formula, space group, system, functional, remark, vacuum work function [eV], observed
Li2Mo6P3Cl3, Pm, "sheet, 2 layers", PBE+D3(BJ), doubtful, 4.30, -
Y2C electride, R-3m, "(11-20) surface, 10.7 Å film", r²SCAN, -, 2.77, "Y2C (R-3m): work function 2.9 eV (polycrystal, photoelectron spectroscopy)"
nickel germanide, -, "slab cut parallel to the (001) plane, t ≈ 9 Å, outermost Ge atoms replaced with Si", GGA-PBEsol, -, 4.44, -
HfMo2Si6, "C222, orthorhombic", "(001) slab, 13.0 Å thick", GGA-PBEsol, -, 4.31, -
RuNiSi2, "Pmn21, orthorhombic", "(010) slab, 5.5 Å thick", LDA, -, 4.96, -
Pd2PtCo3O6, -, "(100) film, about 13 Å thick (on the ordered crystal's own axes), with Se for the outermost O", r²SCAN, -, 5.13, -
TaAsP, "C2/m, monoclinic", "(100) slab, 4.0 Å thick", GGA-PBE, -, 5.14, -
NiCuAl2, "P4/mmm, tetragonal", "(110) slab, 4.1 Å thick", GGA-PBEsol, -, 4.77, -